Compound; Symmetry; Case; Method; Remark; Result; lab value
Zr5FePt2; Pbam; (100) surface, 7.2 Å film; DFT-PBEsol; -; surface energy σ 1.59 J m⁻²; -
trigonal CoAs₂O₆; P3̄1m, trigonal; -; DFT-r2SCAN; not the ground state; largest atomic spin magnetic moment 2.699 μ_B; ordered moment 2.66 μB (for Co, low-temperature neutron powder diffraction)